First-principles data

compound & space group & case & experiment & method & remark & result \\
\hline
rocksalt indium nitride & - & Sb atom occupying an In lattice site (Sb_In), 1 out of 16 & - & DFT (PBEsol) & doubtful & substitution energy 1.3 eV \\
Zn2InGa3O8 & #8 & - & - & DFT (PBE) & doubtful & hole mass (harmonic mean over directions) 1.015 m_e \\
WMoN2 & P3m1 & (11-20) surface, 8.7 Å film & - & DFT-LDA & - & density of states within about 0.2 eV of the Fermi level 0.559 states/eV per atom \\
beta-germanium nitride & #176 & - & - & DFT (PBE) & - & computed smallest direct gap 1.746 eV \\
Sn3SiGe4 & P-43m & - & - & r2SCAN meta-GGA & - & volume 27 Å³/atom \\
InGaAl2O6 & Cm & - & - & DFT-LDA & - & energy of formation -2.7 eV/atom \\
GeSiN2O(010) slab & #8 & film thickness 6.0 Å & - & HSEsol & - & electron affinity 4.2 eV \\
NbSSe & P3m1 & sheet, 3 layers & - & DFT-LDA & doubtful & work function 5.2 eV \\
cinnabar-type mercury selenide(10-10) slab & #152 & film thickness 6.2 Å & HgSe (F-43m): ionisation energy 5.8 eV (photoelectric threshold) & HSE06@PBE & - & ionization energy 6.0 eV \\
příbramite (copper antimony diselenide) & #62 & (010) slab, film thickness 4.0 Å & CuSbSe2 (Pnma): electron affinity 3.84 eV (hydrazine solution-processed film, from valence band edge plus gap) & DFT (PBE) & - & electron affinity 4.3 eV \\
manganese monogermanide(001) slab & #198 & film thickness 9.2 Å & bulk MnGe (P213): band gap 0 eV (a metal, no gap) & DFT-LDA & - & computed band gap 0.0 eV \\
MgH4ZnO4 & - & neutral vacant O site (Va_O) (3-fold site) in a sheet, supercell of 20 atoms & - & HSE06@PBE & - & computed widest gap near the Fermi level 4.036 eV; computed gap between filled and empty levels 4.036 eV \\